First-principles data

Crystal & Symmetry & System & Functional & Remark & Maximum zone-center phonon frequency (no LO-TO splitting) [cm-1] & measured \\
\hline
Fr$_{2}$CdTe$_{2}$ & #72 & keeping the Fr$_{2}$ZnTe$_{2}$ lattice & r²SCAN & without LO-TO splitting & 160 & - \\
Pb$_{2}$CdSnS$_{4}$ & #166 & keeping the Pb$_{2}$CdSnSe$_{4}$ lattice & PET-OMat-S (machine-learned potential) & without LO-TO splitting & 207 & - \\
GeSi5 & Imm2 & -2.25% uniaxial strain along [010] & PBEsol & without LO-TO splitting & 509 & - \\
TaPd & P4/nmm & +3% biaxial strain in the (001) plane, other dimensions held & EAM (force field) & doubtful: it relaxed to a cell whose proportions differ from the given one's by over 8%; without LO-TO splitting & 141 & - \\
10H-ZnS & #186 & - & r2SCAN+D3(BJ)-ATM & without LO-TO splitting & 346 & ZnS (F-43m): highest zone-centre phonon 276.9 cm⁻¹ (inelastic neutron scattering at room temperature) \\
AgBiW2O8 & P-1 & - & HSE06 & without LO-TO splitting & 915 & - \\
HfNiRhIn & F-43m & - & r²SCAN & without LO-TO splitting & 180 & - \\
AlBP$_{2}$ & #156 & keeping the GaBP$_{2}$ lattice & PBEsol & without LO-TO splitting & 742 & - \\
HgO$_{2}$ & #205 & at 5 GPa & PBEsol & without LO-TO splitting & 810 & - \\
Na$_{5}$CuSbAs & #160 & - & HSE06 & without LO-TO splitting & 273 & - \\
Br2ILi & P63/mmc, No. 194 & - & HISS & without LO-TO splitting & 265 & - \\
Lu$_{3}$GaC$_{2}$F$_{4}$ & #8 & - & PBEsol & without LO-TO splitting & 679 & - \\
Ti$_{4}$ZrN$_{4}$ & #87 & (001) biaxial strain, ε = -3% & MACE-MPA-0 (machine-learned potential) & without LO-TO splitting & 628 & - \\
HfZn3 & Pm-3m & - & PET-OMat-S (machine-learned potential) & without LO-TO splitting & 183 & - \\
RbSbO$_{2}$ & #15 & - & r2SCAN+D4 & without LO-TO splitting & 620 & - \\
Rb$_{2}$ZrClI$_{3}$Br$_{2}$ & #8 & +1% [001] uniaxial strain & r²SCAN & without LO-TO splitting & 297 & - \\
VRh & Pm-3m & - & r²SCAN & without LO-TO splitting & 183 & - \\
Cd$_{2}$Zn$_{4}$S$_{3}$Te$_{3}$ & #156 & - & PBEsol & without LO-TO splitting & 319 & - \\
Li2O & Fm-3m & +2.4% uniaxial strain along [110] & PBEsol & without LO-TO splitting & 539 & unstrained Li2O (antifluorite, Fm-3m): highest zone-centre phonon 520 cm⁻¹ (powder, Raman spectroscopy) \\
Hg$_{3}$Zn$_{4}$Te$_{7}$ & #119 & - & Stillinger-Weber (force field) & without LO-TO splitting & 269 & - \\
CaPt$_{2}$Ge$_{2}$ & #139 & - & PBEsol & without LO-TO splitting & 249 & - \\
SnGeBi$_{2}$Se$_{5}$ & #160 & - & rVV10 & without LO-TO splitting & 186 & - \\
Ti$_{5}$Pd & #65 & +3% [100] uniaxial strain & r²SCAN & without LO-TO splitting & 263 & - \\
NbRuGe & P-6m2 & - & HSE06 & without LO-TO splitting & 273 & - \\